Computed values

formula; space group; case; method; remark; result; experiment
tetragonal Mn2Sb; P4/nmm; -; PBEsol; -; atomic volume 15.4 Å³ per atom; volume 18.17 Å³/atom (diffraction)
2-MnP4; -; using the r²SCAN-relaxed structure; CAM-B3LYP; -; calculated bandgap energy 4.39 eV; MnP4 (monoclinic 8-layer (8L), C2/c): band gap 0.28 eV (single crystal, thermal gap, twice the resistivity activation energy, resistivity vs temperature)
BiTeI; P3m1, no. 156; -; B3LYP; it relaxed far from the starting structure; calculated bandgap energy 2.33 eV; band gap 0.38 eV (trigonal layered ambient-pressure phase)
Ba5In4Te4S7; Imm2, no. 44; -; HSE06+D3; -; calculated minimum direct band gap 2.15 eV; band gap 2.13 eV (optical absorption edge)
Ba2In2Se5; Pbca, no. 61; -; optB88-vdW; -; heat of formation -1.33 eV per atom; -
Cu3SbSe4; I-42m, no. 121; -; HSEsol; -; atomic volume 22.0 Å³ per atom; volume 22.59 Å³/atom (diffraction)
PbO; P4/nmm, no. 129; -; r2SCAN+rVV10; -; calculated bandgap energy 1.49 eV; band gap 1.92 eV (α-PbO litharge, tetragonal)
NbCo3; P6_3mc, no. 186; -; AM05; -; atomic volume 11.8 Å³ per atom; -